Crystal	Space group	Case	expt.	Functional	Remark	top zone-centre optical mode [cm⁻¹]
B20 NiSi	-	-	NiSi (Pnma): highest zone-centre phonon 398 cm⁻¹ (film, Raman scattering at room temperature)	GGA-PBE	without LO-TO splitting	367
ordered In₀.₂₅Ga₀.₇₅Te₀.₂₅Se₀.₇₅	P3m1	at 3 gigapascals	-	MACE-MPA-0+D3(BJ) (machine-learned potential)	without LO-TO splitting	297
CaC2-type BaO₂	-	under biaxial strain of +2% in the (110) plane, other dimensions fixed	unstrained BaO2 (I4/mmm): highest zone-centre phonon 843 cm⁻¹ (powder, Raman)	GGA-PBE	without LO-TO splitting	867
HfRe₂	P6₃/mmc	(0001) plane strained biaxially by +1.5%	-	SevenNet-l3i5 (machine-learned potential)	without LO-TO splitting	259
ScGaGe	P6₃/mmc	-	-	PET-OMAD-S (machine-learned potential)	without LO-TO splitting	246
ordered Sn₀.₂₅Si₀.₂₅Ge₀.₅	P3m1	under biaxial strain of +3% in the (0001) plane, other dimensions fixed	-	PET-OMAD-S (machine-learned potential)	without LO-TO splitting	321
RuNi₂Ge₆	P-3m1	-	-	PET-OMat-S (machine-learned potential)	without LO-TO splitting	221
Ta₄MoC₅	R-3m	-	-	PET-MAD-S 1.6 (machine-learned potential)	without LO-TO splitting	619
TaGe₂	I4/mmm	uniaxially strained by +3% along [100]	-	PET-OMat-S (machine-learned potential)	without LO-TO splitting	207
Hf8Al2C3N3	P3m1	-	-	PET-OMat-S (machine-learned potential)	without LO-TO splitting	605
cubic perovskite LaAlO₃	-	(001) plane strained biaxially by +1%	-	PET-MAD-S 1.6 (machine-learned potential)	without LO-TO splitting	672
B₄PN₃	P-43m	-	-	r²SCAN	without LO-TO splitting	1190
2H-BaMnO3	P63/mmc	-	highest zone-centre phonon 660 cm⁻¹ (300 K, Raman scattering)	PET-OMat-S (machine-learned potential)	without LO-TO splitting	639
BaSiCO	P3m1	-	-	SevenNet-0 (machine-learned potential)	without LO-TO splitting	758
Cu2O	R-3m	-1.2% uniaxial strain along [1-100]	unstrained Cu2O (cuprite, Pn-3m): highest zone-centre phonon 605 cm⁻¹ (single crystal, infrared reflectance with Kramers-Kronig transformation)	PET-OMAD-S (machine-learned potential)	without LO-TO splitting	710
fluorite CdF2	Fm-3m	on the lattice of CaF2	unstrained CdF2 (Fm-3m): highest zone-centre phonon 315 cm⁻¹ (300 K, Raman scattering)	GGA-PBE	without LO-TO splitting	277
PbSiGe₂	R3m	-	-	SevenNet-0 (machine-learned potential)	doubtful: it relaxed to a cell whose proportions differ from the given one's by over 8%; without LO-TO splitting	336
RuPd2Co3Si3	Amm2	-	-	PET-OMat-S (machine-learned potential)	without LO-TO splitting	405
Ba₂LaNi₃O₇	Pmmm	-	-	PET-OMat-S (machine-learned potential)	without LO-TO splitting	583
rock salt CaO	-	-	highest zone-centre phonon 295 cm⁻¹ (infrared dielectric response)	r2SCAN+D3(BJ)-ATM	without LO-TO splitting	290
YGaN₂	R-3m	-	-	optB88-vdW	without LO-TO splitting	572
ordered Hf₀.₅Ti₀.₅O₂	I-4m2	-	-	RPBE	without LO-TO splitting	642
AgAs2	Pnnm	-	-	LDA	doubtful: it relaxed to a cell whose proportions differ from the given one's by over 8%; without LO-TO splitting	236
TaC	F-43m	-	-	LAK	without LO-TO splitting	615
AgNiSn	I4/mmm	-	-	GGA-PBEsol	without LO-TO splitting	215
NaLiHgTe2	P-4m2	-	-	PET-OMAD-S (machine-learned potential)	without LO-TO splitting	274
ordered Hg₀.₅Zn₀.₅S₀.₅Te₀.₅	R3m	at 4 gigapascals	-	revPBE+D3(BJ)	without LO-TO splitting	336
Pb4SeS3	Pm-3m	+2.4% biaxial strain in the (001) plane	-	PET-OMat-S (machine-learned potential)	without LO-TO splitting	107
ordered Ge₀.₅Si₀.₅P	P3m1	-	-	PBE+D3(BJ)	without LO-TO splitting	523
GaBSb₂	P3m1	-	-	GGA-PBEsol	without LO-TO splitting	543
GeSe	-	sheet, -1.5% biaxial strain in its plane	-	GGA-PBE	without LO-TO splitting	222
TaCu	Pm-3m	started as P4/mmm	-	GGA-PBE	without LO-TO splitting	147